DFT results

## InCl in Cmcm
MACE-MPA-0 (machine-learned potential) results
remark: without LO-TO splitting
highest optical phonon frequency at Γ: 113 1/cm

## Ta<sub>3</sub>Al<sub>3</sub>N<sub>8</sub> in P-6
SevenNet-l3i5 (machine-learned potential) results
remark: without LO-TO splitting
highest optical phonon frequency at Γ: 882 1/cm

## InRu in Pm-3m
DFT (PBEsol) results
remark: without LO-TO splitting
highest optical phonon frequency at Γ: 203 1/cm

## wurtzite GaAs in P63mc
DFT (PBE) results
remark: without LO-TO splitting
highest optical phonon frequency at Γ: 258 1/cm
experimental value: GaAs (P63mc): highest zone-centre phonon 267 cm⁻¹ (nanostructure, Raman scattering at room temperature)

## GaB3SbAs3 in R3m
PET-OMat-S (machine-learned potential) results
remark: without LO-TO splitting
highest optical phonon frequency at Γ: 632 1/cm

## AgNiSe<sub>2</sub>S<sub>2</sub> in P2/m
PET-OMat-S (machine-learned potential) results
remark: without LO-TO splitting
highest optical phonon frequency at Γ: 437 1/cm

## ZnGeN<sub>2</sub> in R3m
SevenNet-0+D3(BJ) (machine-learned potential) results
remark: without LO-TO splitting
highest optical phonon frequency at Γ: 762 1/cm
experimental value: ZnGeN2 (Pna21): highest zone-centre phonon 785.9 cm⁻¹ (single crystal, polarized micro-Raman)

## ordered MoS<sub>1.75</sub>Se<sub>0.25</sub> in Cm
PET-OMAD-S+D3(BJ) (machine-learned potential) results
remark: without LO-TO splitting
highest optical phonon frequency at Γ: 464 1/cm

## trigonal Te in P3<sub>1</sub>21
PBE+D3 results
remark: without LO-TO splitting
highest optical phonon frequency at Γ: 127 1/cm
experimental value: highest zone-centre phonon 144 cm⁻¹ (crystalline tellurium (helical chains), Raman spectroscopy)

## 1T-PdTe<sub>2</sub>, (0001) in-plane biaxial strain of +1.2%
DFT (PBE) results
remark: without LO-TO splitting
highest optical phonon frequency at Γ: 174 1/cm

## cubic ZrSrO<sub>3</sub> in Pm-3m
DFT (PBEsol) results
remark: doubtful; without LO-TO splitting
highest optical phonon frequency at Γ: 567 1/cm

## ordered In<sub>0.75</sub>Ga<sub>0.25</sub>Se in I-42m, +1% biaxial strain parallel to (001), zero out-of-plane strain
CHGNet 0.3.0 (machine-learned potential) results
remark: without LO-TO splitting
highest optical phonon frequency at Γ: 175 1/cm

## NbZrBa<sub>2</sub>O<sub>6</sub> in P4/mmm
SevenNet-l3i5 (machine-learned potential) results
remark: without LO-TO splitting
highest optical phonon frequency at Γ: 555 1/cm

## Y<sub>2</sub>La<sub>4</sub>O<sub>9</sub> in R3
DFT (PBEsol) results
remark: without LO-TO splitting
highest optical phonon frequency at Γ: 542 1/cm

## CuIn2 in P-3m1, at 2 GPa
PET-MAD-S 1.6 (machine-learned potential) results
remark: without LO-TO splitting
highest optical phonon frequency at Γ: 202 1/cm

## delta1-MoN, (10-10) in-plane biaxial strain of -3%
DFT (PBEsol) results
remark: without LO-TO splitting
highest optical phonon frequency at Γ: 563 1/cm